When SiGeO₄ (#82) (1/1 SL) is calculated with HSE06 (remark: doubtful: two programs disagree under PBEsol), the average distance from each atom to its closest neighbor is 1.636 angstrom and the mean interatomic distance between germanium and its 4 nearest neighbouring atoms is 1.728 angstrom.
When Ta₄VW (#47) (1/1 SL) is calculated with PET-OMAD-S (machine-learned potential), the modulus of rigidity (Hill average) is 36.38 GPa, the polycrystalline Young's modulus (Hill) is 102.5 GPa, the Hill-averaged Poisson ratio is 0.409, the longitudinal wave velocity of the polycrystalline aggregate is 3.840 km s⁻¹, the shear sound speed (polycrystalline) is 1.507 km s⁻¹ and the elastic Debye temperature θD is 199.5 K.
When SrCaIr2 (Pmc21) is calculated with mBEEF (remark: doubtful: it includes the strain energy of another functional's geometry), the formation enthalpy is -0.24 eV atom⁻¹.
We ran r²SCAN on Lu2NAs (R-3m) and found that its mean density of states in a window of roughly ±0.4 eV centred on EF is 0.146 states/eV per atom.
When YTaN₂ (#194) is calculated with AM05, the mean density of states in a window of roughly ±0.4 eV centred on EF is 0.052 states/eV per atom.
We ran PET-MAD-S 1.6+D3(BJ) (machine-learned potential) on Rb2Al2BiAsH2 (Pm) (1 + 1 superlattice) and found that its modulus of rigidity (Hill average) is 19.57 GPa, its polycrystalline Young's modulus (Hill) is 48.56 GPa, its Hill-averaged Poisson ratio is 0.241, its longitudinal wave velocity of the polycrystalline aggregate is 3.712 km s⁻¹, its shear sound speed (polycrystalline) is 2.169 km s⁻¹ and its elastic Debye temperature θD is 243.3 K.
We ran HSE12 on Al₂Si₂SbP (#7) (2/2 SL) and found that its calculated energy gap is 1.32 eV.
We ran EAM (force field) on Pd2Pt2NiCu3 (P4/mmm) (2 + 2 superlattice) and found that its volume per atom is 13.0 A^3/atom.
When ZrNi₂SiGe (#123) (2/2 SL) is calculated with PBEsol, the mean density of states in a window of roughly ±0.4 eV centred on EF is 0.629 states/eV per atom.
We ran WC on Pb₃SnSe₄ (#25) and found that its volume per atom is 28.5 A^3/atom.
We ran PET-OMat-S (machine-learned potential) on MnIr₃ (#194) (remark: not the ground state) and found that its formation enthalpy is -0.16 eV atom⁻¹.
We ran r²SCAN+SOC on Ti6TeS (Amm2) (1 + 1 superlattice) and found that its volume per atom is 16.8 A^3/atom.
When Sr₄Hg₃Ga (#25) is calculated with HSE03, the calculated energy gap is 0.00 eV.
Experimentally, AgIn2 (I4/mcm) has a volume of 22.17 Å³/atom (diffraction). We ran AM05 on φ-AgIn₂ (#140) and found that its volume per atom is 22.0 A^3/atom.
When Hf₂CTe (#160) is calculated with MVS, the mean density of states in a window of roughly ±0.4 eV centred on EF is 0.164 states/eV per atom.
When NbSe₂H (#160) is calculated with mBJ, the average electron effective mass is 0.67 m_0.
We ran PBEsol on Ti₂W₂Co₂CuAg (#6) (2/2 SL) and found that its volume per atom is 13.9 A^3/atom.
When ZrSnS₄ (#82) is calculated with GLLB-SC (remark: doubtful), the hole effective mass (harmonic mean over directions) is 1.202 m_0.
Measurements on BP (F-43m) find a refractive index of 3.26 (at 514.5 nm, 298 K, Brewster angle). We ran HSE06+BSE on zinc-blende BP and found that its R at 589 nm is 27.69 % and its refractive index n (λ = 589 nm) is 3.222.
When TiRhCu₂Ni₂ (#44) (1/1 SL) is calculated with r²SCAN, the bulk modulus B0 is 205 GPa.
When BaSrMg₆Ag₄ (#51) (2/2 SL) is calculated with r²SCAN, the mean interatomic distance between barium and its 18 nearest neighbouring atoms is 3.757 angstrom.
We ran PBEsol on OsRuAl₄ (#26) (1/1 SL) and found that its formation enthalpy is -0.51 eV atom⁻¹.
When KAgBr₂ (#47) (3/3 SL) is calculated with PBEsol, the volume per atom is 28.3 A^3/atom.
When Hf₂Ru₂SiGe (#187) (1/1 SL) is calculated with optB88-vdW, the calculated energy gap is 0.00 eV.